First-principles data

revTPSS predicts that Ti2Rh in I4/mcm (on the lattice of Zr2Rh) has a density of states within about 0.2 eV of the Fermi energy of 1.572 states/eV per atom.
DFT (PBE) predicts that ZnCdCa2S4 in P4/mmm has an elastic modulus C44 of 29.95 GPa, an isotropic Poisson ratio (VRH) of 0.263, a polycrystalline longitudinal elastic wave velocity v_l of 5.433 km/s, a transverse elastic wave velocity in the polycrystal of 3.080 km/s and a Debye temperature from elastic constants of 367.6 K.
DFT (PBE) predicts that Fe3Pd in Fm-3m has a density of states within about 0.2 eV of the Fermi energy of 0.957 states/eV per atom, a mean magnitude of the group velocity on the Fermi surface of 2.491 10⁵ m/s, a spin polarization P close to the Fermi level of -69.35 % and a largest local spin magnetic moment μ_spin of 2.832 μ_B.
DFT (PBEsol) predicts that InGaN2 in P-4m2 (-0.5% biaxial strain in the (001) plane) has a lowest zone-center optical phonon frequency (negative if imaginary) of 144.3 cm-1.
DFT-LDA gives rock salt MgTe a cell volume per atom of 25.9 Å^3/atom. In the lab, MgTe (P63mc) shows a volume of 32.42 Å³/atom (diffraction).
r2SCAN meta-GGA predicts that B2 VMn has a computed band gap E_g of 0.00 eV.
r²SCAN+D3(BJ) gives Pt2Se3Te in P-3m1 (+2% equibiaxial strain in (0001)) an ε_⊥ (normal to the (0001) plane) of -3.501 %.
SevenNet-0 (machine-learned potential) predicts that Al2YLaO6 in P4/mmm has an elastic modulus C44 of 112.8 GPa, an isotropic Poisson ratio (VRH) of 0.265, a polycrystalline longitudinal elastic wave velocity v_l of 7.579 km/s, a transverse elastic wave velocity in the polycrystal of 4.289 km/s and a Debye temperature from elastic constants of 644.8 K.
DFT-LDA gives ZrSiO4 in P-421m a cell volume per atom of 9.9 Å^3/atom. In the lab, ZrSiO4 (I41/amd) shows a volume of 10.97 Å³/atom (diffraction).
DFT (PBEsol) gives Ga7AlN3As5 in Cm a cell volume per atom of 17.9 Å^3/atom.
DFT (PBEsol) predicts that InCo2As in P2_1 has a crystal density of 9.184 g/cc, a nearest-neighbor distance averaged over all atoms of 2.362 angstrom, a b of 4.724 angstrom, a lattice angle β of the conventional cell of 94.26 deg and a mean distance d_avg of the 13 nearest atoms from the As site of 2.763 angstrom.
DFT (PBEsol) gives In2CuAg5 in Pm a formation energy of -0.03 eV per atom.
DFT (PBEsol) predicts that K6ZnS4 in P63mc (-0.75% uniaxial strain along [11-20]) has a CBM effective mass of 0.35 m_e.
PET-MAD-S 1.6+D3(BJ) (machine-learned potential) predicts that GaIn3TeSe3 in Pm has a VRH shear modulus G of 15.59 GPa, a VRH Young's modulus of 39.47 GPa and an isotropic Poisson ratio (VRH) of 0.266.
PET-MAD-S 1.6 (machine-learned potential) predicts that TiSiO4 in F-43m has a lowest zone-center optical phonon frequency (negative if imaginary) of -34.59 cm-1.
SevenNet-0+D3(BJ) (machine-learned potential) gives Sn3Cd3Cu2O8 in C2 (remark: doubtful: it relaxed to a cell whose proportions differ from the given one's by over 8%) a VRH shear modulus G of 12.39 GPa, a VRH Young's modulus of 34.73 GPa, an isotropic Poisson ratio (VRH) of 0.402, a polycrystalline longitudinal elastic wave velocity v_l of 3.373 km/s, a transverse elastic wave velocity in the polycrystal of 1.369 km/s and a Debye temperature from elastic constants of 187.6 K.
MACE-MPA-0 (machine-learned potential) gives Nb3TaC4 in Pmmm ([001] axis strained by +3%, remaining dimensions unchanged) a strain-induced change in total energy of 17.01 meV atom⁻¹ and a uniaxial stress σ (positive in tension) of 15.34 GPa.
DFT (PBE) gives beta-Lu2Si2O7 a crystal density of 6.065 g/cc, a nearest-neighbor distance averaged over all atoms of 1.747 angstrom, a length of lattice vector c of 4.775 angstrom and a lattice angle β of the conventional cell of 102.2 deg. In experiments on it, the density is 6.23 g/cm³ (thortveitite type, monoclinic) and a = 6.762, b = 8.835, c = 4.711 Å (293 K, X-ray diffraction, on the paper's own axes).
DFT-LDA predicts that YF3 in Pm-3m has a computed band gap E_g of 7.06 eV.
GW (G₀W₀@PBE) gives cubic TiSrO3 (external pressure of 5 GPa) a computed E_g^dir of 3.733 eV. In the lab, TiSrO3 (Pm-3m) at ambient pressure shows a smallest direct gap of 3.85 eV (spectroscopic ellipsometry at room temperature).
DFT (PBE) gives Mn2La2O3Se2 in I4/mmm (magnetic moments reversed on every other (101) plane) a cell volume per atom of 18.1 Å^3/atom.
HSE06@PBE gives Al4PAs3 in Pmm2 (+2% equibiaxial strain in (001)) a computed band gap E_g of 1.89 eV.
DFT-LDA predicts that KHF2 in I4/mcm (-1.2% equibiaxial strain in (110)) has a lowest zone-center optical phonon frequency (negative if imaginary) of 100.5 cm-1, a mean high-frequency relative permittivity of 2.040 and an orientationally averaged refractive index in the long-wavelength limit of 1.428. Experimentally, unstrained KHF2 (I4/mcm) has a refractive index of 1.327 (at 589 nm, least principal value).
SevenNet-0 (machine-learned potential) gives CuAg2Mo2 in I4mm a cell volume per atom of 15.2 Å^3/atom.